First-principles data

[PET-OMAD-S (machine-learned potential)] CaInAs (P4/nmm, No. 129): elastic modulus C44 = 16.09 GPa, ν_H = 0.286
[r2SCAN meta-GGA] scheelite-type BaWO4: elastic modulus C44 = 28.37 GPa, ν_H = 0.318, aggregate compressional wave velocity V_P = 3.942 km/s, polycrystalline shear wave velocity = 2.035 km/s, Debye temperature derived from elastic moduli = 264.6 K
[MACE-MPA-0 (machine-learned potential)] GdCuIn (P-62m, No. 189): elastic modulus C44 = 49.51 GPa, ν_H = 0.304, aggregate compressional wave velocity V_P = 3.638 km/s, polycrystalline shear wave velocity = 1.931 km/s, Debye temperature derived from elastic moduli = 229.4 K
[MEAM (force field)] Co3Pt5 (P4/mmm, No. 123): elastic modulus C44 = 116.3 GPa, ν_H = 0.350, aggregate compressional wave velocity V_P = 4.506 km/s, polycrystalline shear wave velocity = 2.166 km/s, Debye temperature derived from elastic moduli = 301.5 K
[SevenNet-0 (machine-learned potential)] TiTaZnC (R3m, No. 160): elastic modulus C44 = 47.09 GPa, ν_H = 0.313, aggregate compressional wave velocity V_P = 4.752 km/s, polycrystalline shear wave velocity = 2.477 km/s, Debye temperature derived from elastic moduli = 340.5 K
[HSE06 hybrid DFT] Ba2La2CoTe2O12 (R-3, No. 148): elastic modulus C44 = 46.16 GPa, max. atomic spin moment m_s = 2.709 μB, ν_H = 0.290, aggregate compressional wave velocity V_P = 5.045 km/s, polycrystalline shear wave velocity = 2.745 km/s, Debye temperature derived from elastic moduli = 380.4 K [experiment: ordered moment = 0.63 μB (for Co, 1.6 K, powder neutron diffraction)]
[PET-MAD-S 1.6 (machine-learned potential)] Ti3TaRu4 (P4/mmm): elastic modulus C44 = 79.17 GPa, ν_H = 0.258, aggregate compressional wave velocity V_P = 5.274 km/s, polycrystalline shear wave velocity = 3.011 km/s, Debye temperature derived from elastic moduli = 404.7 K
[PET-OMat-S (machine-learned potential)] ZrNiSi (I4/mmm): elastic modulus C44 = 96.75 GPa, ν_H = 0.252, aggregate compressional wave velocity V_P = 6.601 km/s, polycrystalline shear wave velocity = 3.802 km/s, Debye temperature derived from elastic moduli = 507.1 K
[PET-MAD-S 1.6 (machine-learned potential)] Ti2NbZn (I4/mmm, No. 139): elastic modulus C44 = 53.45 GPa, ν_H = 0.341, aggregate compressional wave velocity V_P = 5.117 km/s, polycrystalline shear wave velocity = 2.512 km/s, Debye temperature derived from elastic moduli = 330.9 K
[DFT (PBEsol)] TaNb2VC2 (P3m1, No. 156): elastic modulus C44 = 61.96 GPa, ν_H = 0.325, aggregate compressional wave velocity V_P = 6.226 km/s, polycrystalline shear wave velocity = 3.170 km/s, Debye temperature derived from elastic moduli = 449.6 K
[PET-MAD-S 1.6 (machine-learned potential)] Ca4Zn3Sn (R-3m, No. 166): elastic modulus C44 = 20.99 GPa, ν_H = 0.230, aggregate compressional wave velocity V_P = 4.129 km/s, polycrystalline shear wave velocity = 2.446 km/s, Debye temperature derived from elastic moduli = 274.0 K
[MACE-MPA-0 (machine-learned potential)] PbZrO3 (R3c, No. 161): elastic modulus C44 = 31.95 GPa, ν_H = 0.266, aggregate compressional wave velocity V_P = 4.231 km/s, polycrystalline shear wave velocity = 2.390 km/s, Debye temperature derived from elastic moduli = 320.4 K
[MACE-MPA-0 (machine-learned potential)] LiNbO3-type MgTiO3 (R3c): elastic modulus C44 = 63.45 GPa, ν_H = 0.290
[PET-MAD-S 1.6 (machine-learned potential)] KNaAsH (P3m1): elastic modulus C44 = 4.55 GPa, ν_H = 0.264, aggregate compressional wave velocity V_P = 3.727 km/s, polycrystalline shear wave velocity = 2.109 km/s, Debye temperature derived from elastic moduli = 241.6 K
[PET-OMat-S (machine-learned potential)] MnFe2PtNi2 (P4mm, No. 99) (remark: not the ground state): elastic modulus C44 = 102.5 GPa, ν_H = 0.312, aggregate compressional wave velocity V_P = 4.998 km/s, polycrystalline shear wave velocity = 2.611 km/s, Debye temperature derived from elastic moduli = 374.8 K
[Stillinger-Weber (force field)] Cd2Hg2SSe3 (P3m1, No. 156): elastic modulus C44 = 23.58 GPa, ν_H = 0.297, aggregate compressional wave velocity V_P = 3.640 km/s, polycrystalline shear wave velocity = 1.954 km/s, Debye temperature derived from elastic moduli = 216.3 K